DFT results

When AsCaMgPSr (No. 36) (+1.2% biaxial strain in the (100) plane) is calculated with mBEEF, the computed smallest direct gap is 2.055 eV. When C4HfSiTa2 (No. 156) is calculated with PET-MAD-S 1.6 (machine-learned potential) (remark: without LO-TO splitting), the top optical phonon is 798 cm⁻¹. We ran HSE06+D3 on C8H6S2 (No. 14) (-1.5% uniaxial strain along [001]) and found that its computed band gap is 3.52 eV. We ran PBE+U on Eu5W2B6 (R-3m) and found that its volume is 19.6 Å³ per atom. When BPd2 (No. 140) is calculated with MS-B86bl, the computed band gap is 0.00 eV. We ran PET-OMat-S (machine-learned potential) on Co2CuNi (No. 99) and found that its energy of formation is 0.05 eV per atom. We ran hybrid DFT (HSE06) on Ag2InSbSe4 (C2) and found that its volume is 29.7 Å³ per atom. When C10H22Cl4Se2Sn (C2/c) (at 1 GPa) is calculated with rVV10, the volume is 10.6 Å³ per atom. Experiment gives C10H22Cl4Se2Sn (C2/c) at ambient pressure a volume of 11.67 Å³/atom (120 K, diffraction). We ran DFT (r2SCAN) on B5CSi4Ti10 (No. 6) (+0.5% uniaxial strain along [100]) and found that its lattice constant a is 5.489 Å, its lattice constant b is 3.126 Å, its lattice constant c is 15.63 Å, its density is 4.098 g/cm³, its mean distance to the nearest neighbour is 2.277 Å and its shortest distance from C to its first shell of neighbours is 2.104 Å. We ran hybrid DFT (HSE06) on BiGe2NbO6 (No. 146) and found that its computed band gap is 2.63 eV. We ran DFT (r2SCAN) on Pb2S4SnZn (No. 166) and found that its volume is 23.3 Å³ per atom. We ran BEEF-vdW on AsBi2In4N (No. 156) (on the lattice of In4NAsSb2) and found that its density of states within about 0.2 eV of the Fermi level is 0.305 states/eV per atom. We ran DFT (PBEsol) on Ga3Pt5 (No. 55) and found that its computed band gap is 0.00 eV. We ran DFT (r2SCAN) on C2Fe4GeSc2Si (No. 38) and found that its lattice constant a is 6.647 Å, its lattice constant b is 3.595 Å, its lattice constant c is 10.25 Å, its density is 5.938 g/cm³ and its mean distance to the nearest neighbour is 1.996 Å. We ran rVV10+SOC on SrPb2Te3 (P-3m1) and found that its energy of formation is -0.78 eV per atom. When Cs3Rb2CuBiSb (R3m) is calculated with DFT (PBEsol), the volume is 41.4 Å³ per atom. We ran DFT (PBEsol) on BrNdS (No. 129) and found that its bulk modulus is 63 GPa. When AlHf2MgNi4 (No. 164) (+1% biaxial strain in the (10-10) plane) is calculated with M06-SX, the computed band gap is 0.00 eV. We ran PBEsol+D3 on CsNa2As (Fm-3m) and found that its hole mass (harmonic mean over directions) is 0.202 m_e, its shear modulus (Hill average) is 4.16 GPa, its Young's modulus (Hill average) is 11.67 GPa, its elastic constant C11 is 41.81 GPa and its elastic constant C12 is 9.43 GPa. We ran DFT (PBEsol) on Ag3P11 (No. 8) and found that its mean electron mass is 0.46 electron masses. When SbY (No. 221) (on the lattice of LaSb) is calculated with DFT (r2SCAN) (remark: doubtful), the mean Fermi velocity is 3.642 10⁵ m/s. When Mn3Si (No. 223) (no spin) is calculated with DFT (LDA) (remark: doubtful: it includes the strain energy of another functional's geometry), the energy relative to the ferromagnetic start is -0.06 meV per Mn atom. We ran BLYP on FeMoV2 (No. 225) and found that its volume is 13.6 Å³ per atom. When B2CdTe4 (No. 97) (on the lattice of PbB2Te4) is calculated with AM05, the density of states within about 0.2 eV of the Fermi level is 0.131 states/eV per atom. We ran rigid-ion Morse (force field) on Mg7MnO8 (No. 123) and found that its volume is 9.7 Å³ per atom. We ran DFT (PBEsol) on Rh3Zn (Imm2) (-1.5% biaxial strain in the (100) plane) and found that its density of states within about 0.2 eV of the Fermi level is 0.670 states/eV per atom, its mean Fermi velocity is 4.293 10⁵ m/s, its energy relative to the unstrained cell is 9.232 meV/atom and its mean in-plane stress, positive in tension is -7.177 GPa. When Mg8SeTe7 (No. 42) (-0.75% biaxial strain in the (100) plane) is calculated with WC, the computed band gap is 2.39 eV. When Ir3Sn4 (No. 12) (-2.4% uniaxial strain along [100]) is calculated with PET-OMAD-S (machine-learned potential), the energy relative to the unstrained cell is 5.528 meV/atom and the uniaxial stress, positive in tension is -3.640 GPa. We ran DFT (PBEsol) on SrO2 (Pnma) (+1% biaxial strain in the (010) plane) (remark: doubtful) and found that its hole mass (harmonic mean over directions) is 1.557 m_e. When a 2D sheet of ReS3SeW (+2% uniaxial strain along a shortest lattice vector, other dimensions held) is calculated with DFT (LDA) (remark: doubtful), the work function is 4.25 eV. We ran DFT (r2SCAN) on Mo2S3 (P21/m) and found that its shortest distance from S to its first shell of neighbours is 2.321 Å and its longest distance from S to its first shell of neighbours is 2.696 Å. When CoHfSi2V (No. 119) is calculated with DFT (PBEsol), the density of states within about 0.2 eV of the Fermi level is 1.009 states/eV per atom, the spin polarisation near the Fermi level is 16.50 %, the largest spin moment on one atom is 1.438 μB and the orbital moment of the most magnetic element is -0.031 μB.